First-principles data

[r²SCAN+D3(BJ)] trigonal W2SSe2Te in P3m1: volume = 20.9 Å³ per atom
[PBE+D3(BJ)] PtSeTe in P3m1, at 1 GPa: volume = 21.5 Å³ per atom
[PBE] orthorhombic SnGeO2Te2 in Cmmm: volume = 21.6 Å³ per atom
[MACE-MPA-0 (machine-learned potential)] LiNbO3-type ZnTiO3 in R3c: volume = 10.7 Å³ per atom
[PET-OMat-S (machine-learned potential)] tetragonal AgCuSn in I4mm: volume = 18.2 Å³ per atom
[PBE] rhombohedral GeSi4 in R-3m, ε_[1-100] = -1.5%, uniaxial: volume = 20.8 Å³ per atom
[rev-vdW-DF2] trigonal Sc2Ge2Te5 in P-3m1, ε_[1-100] = +1%, uniaxial: volume = 28.7 Å³ per atom
[PBE] monoclinic ZrGeSiO6 in P2: volume = 18.6 Å³ per atom
[r2SCAN] rutile GeO2 in P42/mnm, at 6 GPa: volume = 9.1 Å³ per atom; vs measured: GeO2 (P42/mnm) at ambient pressure: volume = 9.20 Å³/atom (diffraction)
[r2SCAN] Pb2TlTaO6 in Fm-3m: volume = 14.4 Å³ per atom
[PET-OMat-S (machine-learned potential)] monoclinic ScBi2FeO6 in C2/m: volume = 13.7 Å³ per atom
[optB88-vdW] trigonal NbWSSe3 in P3m1: volume = 21.4 Å³ per atom
[PBE+D3(BJ)] rhombohedral Ca3SiGe5 in R3, -0.8% isotropic strain within the (0001) plane: volume = 22.5 Å³ per atom
[PBEsol] orthorhombic ZrTiO4 in Cmmm, +0.8% isotropic strain within the (100) plane: volume = 11.7 Å³ per atom
[BLYP] monoclinic LaPd3N2I2 in Cc: volume = 26.5 Å³ per atom
[PBEsol] cubic perovskite BaTiO3: volume = 12.6 Å³ per atom; vs measured: volume = 12.87 Å³/atom (diffraction)
[PBEsol] hexagonal BaSi2 in P6/mmm, under 0.5 GPa: volume = 23.9 Å³ per atom; vs measured: BaSi2 (P6/mmm) at ambient pressure: volume = 26.87 Å³/atom (diffraction)
[PBEsol+D3(BJ)] CsCl-type CsI, under 8 GPa: volume = 33.0 Å³ per atom; vs measured: CsI (Pm-3m) at ambient pressure: volume = 47.62 Å³/atom (diffraction)
[PBEsol] tetragonal HfTi6N7 in I4/mmm: volume = 9.7 Å³ per atom
[LDA] hexagonal In2GaAs3 in P63mc, -0.5% isotropic strain within the (0001) plane: volume = 25.6 Å³ per atom
[MACE-MPA-0 (machine-learned potential)] tetragonal InAlP2 in P-4m2: volume = 23.5 Å³ per atom
[Stillinger-Weber (force field)] 4H-ZnS, -1.6% isotropic strain within the (0001) plane: volume = 19.5 Å³ per atom; vs measured: unstrained ZnS (4-layer polytype, P63mc): volume = 19.81 Å³/atom (diffraction)
[PET-OMAD-S (machine-learned potential)] Hf3ZrO8 in P-4m2, +1% biaxial strain in the (110) plane: volume = 11.1 Å³ per atom
[PBEsol] magnetite (Fe3O4) in Fd-3m: volume = 10.1 Å³ per atom; vs measured: volume = 10.50 Å³/atom (diffraction)
[rigid-ion Morse (force field)] rhombohedral NiO in R-3m, +2.4% isotropic strain within the (11-20) plane: volume = 9.5 Å³ per atom; vs measured: unstrained NiO (Fm-3m): volume = 9.08 Å³/atom (diffraction)
[MACE-MPA-0 (machine-learned potential)] hexagonal diamond Si, -2.25% isotropic strain within the (0001) plane: volume = 19.8 Å³ per atom; vs measured: unstrained Si (Fd-3m): volume = 20.02 Å³/atom (298 K, diffraction)
[PBEsol] rhombohedral Cd5S2SeTe2 in R3m: volume = 29.1 Å³ per atom
[MACE-MPA-0 (machine-learned potential)] hexagonal Ti6GaBSb in P-6, ε_[0001] = +1%, uniaxial: volume = 16.1 Å³ per atom
[SevenNet-l3i5 (machine-learned potential)] monoclinic Zr4PdPt3Si4 in Pm: volume = 16.6 Å³ per atom
[GFN1-xTB (tight binding)] monoclinic Co2PtNiSi4 in Pm, +2% isotropic strain within the (010) plane (remark: doubtful: it relaxed to a cell whose proportions differ from the given one's by over 8%): volume = 13.6 Å³ per atom
[MACE-MPA-0 (machine-learned potential)] Ba2SmPaO6 in Fm-3m: volume = 18.1 Å³ per atom
[r²SCAN+rVV10] tetragonal SnGeO2 in P4mm: volume = 15.3 Å³ per atom